DFT results

At the HISS level, substitutional tantalum on the silver site in AgNCO in No. 11 (site fraction 1/8) (remark: doubtful) shows a calculated largest gap near E_F of 1.483 eV.
According to HSE06 hybrid DFT, substitutional aluminum on the mercury site in ordered Cd0.75Hg0.25S in No. 215 (site fraction 1/4) has a calculated largest gap near E_F of 1.667 eV and a calculated HOMO-LUMO gap of 0.000 eV.
According to HSE06 hybrid DFT, TlSnCl3 in R3c has a calculated largest gap near E_F of 3.520 eV and a calculated HOMO-LUMO gap of 3.520 eV.
At the HSE06 hybrid DFT level, a neutral tellurium vacancy defect (site 4 of 6) in MgCd2Zn3Te6 in No. 25 (supercell of 24 atoms) shows a calculated largest gap near E_F of 1.821 eV and a calculated HOMO-LUMO gap of 1.821 eV.
At the HSE06 hybrid DFT level, substitutional cadmium on the aluminum site (site 2 of 3) in GaAl2P3 in No. 25 (site fraction 1/8) shows a calculated largest gap near E_F of 1.873 eV and a calculated HOMO-LUMO gap of 0.000 eV.
According to BEEF-vdW, Bi substituting for Ta in ZnTa2O6 in P42/mnm (1 in 8) has a calculated largest gap near E_F of 1.579 eV and a calculated HOMO-LUMO gap of 1.579 eV. Experiment gives undoped ZnTa2O6 (Pbcn) a band gap of 4.36 eV.
At the r2SCAN50 level, a neutral palladium vacancy defect (4-fold site) in Pd3ZnO6 in No. 65 (supercell of 40 atoms) (remark: doubtful) shows a calculated largest gap near E_F of 3.404 eV.
At the DD-RSH-CAM level, substitutional gold on the silver site (site 2 of 2) in Ag3PSe4 in No. 31 (site fraction 1/12) shows a calculated largest gap near E_F of 1.758 eV and a calculated HOMO-LUMO gap of 1.758 eV.
At the N12 level, Na2MnSiO4 (sodium manganese silicate) in No. 7 shows a calculated largest gap near E_F of 1.808 eV and a calculated HOMO-LUMO gap of 1.808 eV.
According to HISS, a neutral zinc-on-bromine antisite in a sheet of ZnBr2 (zinc dibromide) (supercell of 36 atoms) has a calculated largest gap near E_F of 1.789 eV, a calculated HOMO-LUMO gap of 1.611 eV, a net spin magnetic moment per cell of 1 μ_B and a largest single-site spin moment (m_max) of 0.131 μ_B.
According to DFT (PBEsol), a neutral Ge interstitial in tetragonal GeS2 in I-42d (30-atom cell) has a calculated largest gap near E_F of 1.431 eV and a calculated HOMO-LUMO gap of 1.431 eV. Measurements on undoped GeS2 (phase not stated) find a band gap of 3.4 eV.
According to HSE06 hybrid DFT, substitutional oxygen on the hydrogen site in cubic potassium hexahydridosilicate in No. 225 (site fraction 1/24) (remark: doubtful: the moment doesn't fit the electron count, so bands are partly filled on this k-mesh) has a calculated largest gap near E_F of 2.967 eV, a calculated HOMO-LUMO gap of 0.000 eV, a net spin magnetic moment per cell of 0.803 μ_B and a largest single-site spin moment (m_max) of 0.109 μ_B.
According to HSE06 hybrid DFT, substitutional hafnium on the scandium site (site 3 of 3) in Sc3In3Al2N8 in No. 5 (site fraction 1/6) has a calculated largest gap near E_F of 2.987 eV and a calculated HOMO-LUMO gap of 0.000 eV.
According to optB86b-vdW, Sc2InAlN4 in No. 65 has a calculated largest gap near E_F of 0.917 eV and a calculated HOMO-LUMO gap of 0.917 eV.
At the optB88-vdW level, Hg7BiO8 in No. 1 (middle pair) shows a calculated largest gap near E_F of 0.554 eV and a calculated HOMO-LUMO gap of 0.554 eV.
At the B3LYP level, a neutral oxygen vacancy defect (3-fold site) in LaBi2AlO6 in No. 146 (supercell of 30 atoms) (remark: doubtful) shows a calculated largest gap near E_F of 1.599 eV.
At the HSE06 hybrid DFT level, Zr substituting for La in K2AcLaS4 in P2/m (1 in 4) shows a calculated largest gap near E_F of 2.647 eV, a calculated HOMO-LUMO gap of 0.714 eV, a net spin magnetic moment per cell of 1 μ_B and a largest single-site spin moment (m_max) of 0.562 μ_B.
According to AM05, substitutional aluminum on the vanadium site in zircon-type lutetium orthovanadate in No. 141 (site fraction 1/6) has a calculated largest gap near E_F of 2.638 eV and a calculated HOMO-LUMO gap of 0.000 eV. Experiment gives undoped LuVO4 (I41/amd) a band gap of 3.8 eV (single crystal).
According to HSE06 hybrid DFT, Zr substituting for Bi (site 2 of 3) in Bi3SbTe6 in P21/m (1 in 12) has a calculated largest gap near E_F of 0.861 eV and a calculated HOMO-LUMO gap of 0.000 eV.
At the HSE06 hybrid DFT level, substitutional ruthenium on the platinum site in pyrite platinum pernitride (site fraction 1/8) (remark: doubtful: the run may have ended in a false, metastable or unconverged electronic or spin state) shows a calculated largest gap near E_F of 1.169 eV, a calculated HOMO-LUMO gap of 0.000 eV, a net spin magnetic moment per cell of 0.250 μ_B and a largest single-site spin moment (m_max) of 0.020 μ_B.
At the HSE06 hybrid DFT level, substitutional bismuth on the antimony site in double perovskite Ba2YSbO6 (site fraction 1/4) shows a calculated largest gap near E_F of 3.922 eV and a calculated HOMO-LUMO gap of 3.922 eV.
According to r2SCAN meta-GGA, a neutral H vacancy in BaHSI in P63mc (32-atom cell) has a calculated largest gap near E_F of 2.954 eV and a calculated HOMO-LUMO gap of 1.183 eV.
According to HSE06 hybrid DFT, substitutional copper on the beryllium site in Fr2BeSe2 in No. 72 (site fraction 1/6) has a calculated largest gap near E_F of 1.372 eV, a calculated HOMO-LUMO gap of 1.151 eV, a net spin magnetic moment per cell of 1 μ_B and a largest single-site spin moment (m_max) of 0.392 μ_B.
At the DFT (PBEsol) level, O substituting for N (site 3 of 7) in Sc4In3N7 in Imm2 (1 in 14) shows a calculated largest gap near E_F of 1.174 eV and a calculated HOMO-LUMO gap of 0.000 eV.
According to DD-r2SCANH, a neutral germanium-on-tin antisite (site 2 of 2) in Sn2GeS3Se3 in No. 156 (supercell of 36 atoms) has a calculated largest gap near E_F of 1.045 eV and a calculated HOMO-LUMO gap of 1.045 eV.
At the r2SCAN meta-GGA level, a neutral magnesium vacancy defect in MgCd2SeTe2 in No. 5 (supercell of 24 atoms) (remark: doubtful) shows a calculated largest gap near E_F of 0.970 eV and a calculated HOMO-LUMO gap of 0.000 eV.
At the DD-r2SCANH level, a neutral sulfur vacancy defect (next to 3 Be and 1 Zn) in Be2Zn3S3Se2 in No. 160 (supercell of 40 atoms) shows a calculated largest gap near E_F of 2.610 eV and a calculated HOMO-LUMO gap of 2.610 eV.
At the r2SCAN+rVV10 level, Rb2SeCl6 in No. 225 shows a calculated largest gap near E_F of 2.547 eV and a calculated HOMO-LUMO gap of 2.547 eV.
At the r2SCAN-L level, Ca2MnSbO6 in No. 11 (remark: not the ground state) shows a calculated largest gap near E_F of 0.351 eV and a calculated HOMO-LUMO gap of 0.351 eV.
At the HSE06 hybrid DFT level, substitutional selenium on the tellurium site (site 3 of 7) in Cd2Hg3Zn2Te7 in No. 8 (site fraction 1/21) shows a calculated largest gap near E_F of 0.553 eV and a calculated HOMO-LUMO gap of 0.553 eV.
According to r2SCAN+rVV10, substitutional sodium on the lithium site in LiO (lithium peroxide) in No. 12 (site fraction 1/24) has a calculated largest gap near E_F of 3.261 eV and a calculated HOMO-LUMO gap of 3.261 eV. When undoped LiO (P63/mmc) is measured, the optical gap is 3.0 eV (powder, 295 K, UV/Vis diffuse reflectance).
According to rMS-RPBEl, substitutional arsenic on the silicon site in Ba3SiI2 in No. 70 (site fraction 1/4) has a calculated largest gap near E_F of 0.396 eV and a calculated HOMO-LUMO gap of 0.000 eV.